Calculations on a 2D slab of indium(III) chloride with r2SCAN yield an ionisation energy of 8.56 eV.
With r2SCAN+SOC, we obtain for ZnTiPt2 (Fm-3m, no. 225) a cell volume per atom of 14.9 A^3/atom.
Calculations on ReMo3S5Te3 (P3m1) with rev-vdW-DF2 yield a density of states N(E) averaged over approximately EF ± 0.4 eV of 0.263 states/eV per atom.
With PET-MAD-S 1.6 (machine-learned potential), we obtain for TaNb2N3 (R32, no. 155) (-3% biaxial strain in the (0001) plane, other dimensions held) a lowest q = 0 optical phonon frequency ν_opt (minus sign if imaginary) of 240.6 cm-1.
With PBEsol, we obtain for ordered Sn0.5Si0.5Se2 (C2, no. 5) (-0.5% biaxial strain in the (001) plane) a strain-induced change in total energy of 0.238 meV atom⁻¹ and a direction-averaged in-plane stress σip (positive for tension) of -0.225 GPa.
With LAK, we obtain for a 2D slab of HSnPS3 a CBM depth below vacuum of 3.49 eV.
Calculations on MnNiP (P-62m, no. 189) (-0.8% biaxial strain in the (0001) plane) with PBE yield a cell volume per atom of 11.3 A^3/atom.
Calculations on Ga2Ge2Se2S3 (P3m1, no. 156) with rev-vdW-DF2 yield a formation enthalpy of -0.43 eV per atom.
With PBEsol, we obtain for ordered Mg0.5Hg0.5S (P-4m2, no. 115) (-3.6% biaxial strain in the (001) plane) (remark: without LO-TO splitting) an ω_max(Γ) of 350 cm-1.
With PBEsol, we obtain for Na2Zn2CSe (P4mm, no. 99) (-2.4% uniaxial strain along [001]) a cell volume per atom of 16.8 A^3/atom.
With PBE, we obtain for Pb3Zn3TeS2Se3 (P31m) an electron band mass of 0.50 m_e.
With MACE-MPA-0 (machine-learned potential), we obtain for La2Bi (I4/mmm, no. 139) (+1.5% biaxial strain in the (001) plane) a cell volume per atom of 35.1 A^3/atom.
With PBEsol, we obtain for Ta3CN2 (P-6m2, no. 187) a cell volume per atom of 10.9 A^3/atom.
With r2SCAN, we obtain for LiTaO3 (Cmcm) (-1% biaxial strain in the (100) plane) a calculated band-gap energy of 4.22 eV. Experiment gives unstrained LiTaO3 (R3c) a band gap of 4.8 eV.
Calculations on Cu3In5Sn3Sb (Amm2) with revPBE+D3(BJ) yield a cell volume per atom of 23.3 A^3/atom.
Calculations on Ag2YInS4 (I-4, no. 82) with revPBE yield a formation enthalpy of -0.79 eV per atom.
With PBE+D3, we obtain for Sb3Se2S (P-3m1, no. 164) (remark: doubtful: it includes the strain energy of another functional's geometry) a formation enthalpy of -0.05 eV per atom.
Calculations on zinc-blende Si0.5Ge0.5 (-1.6% biaxial strain in the (110) plane) with PET-MAD-S 1.6 (machine-learned potential) (remark: without LO-TO splitting) yield an ω_max(Γ) of 427 cm-1. In the lab, Si0.5Ge0.5 (diamond-type random alloy, Fd-3m) shows a highest zone-centre phonon of 490 cm⁻¹ (film, 300 K, Raman scattering).
With PBE, we obtain for a 2D slab of Sb2SeTe2 (+4.8% biaxial strain in its plane) an average nearest-neighbor distance of 3.058 Å, a vertical height h between the lowest and highest atoms of 6.758 Å, a shortest Se–neighbor distance in the first coordination shell of 3.085 Å and a longest Se bond length in the first coordination shell of 3.085 Å.
Calculations on MgCdF4 (Cmmm) with PBEsol yield a longest Mg bond length in the first coordination shell of 2.051 Å.
Calculations on Zn3InPAs2 (P-6m2) with PET-OMAD-S (machine-learned potential) (remark: without LO-TO splitting) yield an ω_max(Γ) of 360 cm-1.
With HSE06, we obtain for Pb2TiSnO6 (I4mm) a calculated direct band gap of 4.209 eV.
Calculations on WC-type niobium nitride with MACE-MPA-0 (machine-learned potential) (remark: without LO-TO splitting) yield an ω_max(Γ) of 547 cm-1.
Calculations on Al5P2As3 (Imm2) (on the lattice of Ga5P2As3) with WC (remark: doubtful) yield an electron band mass of 0.33 m_e.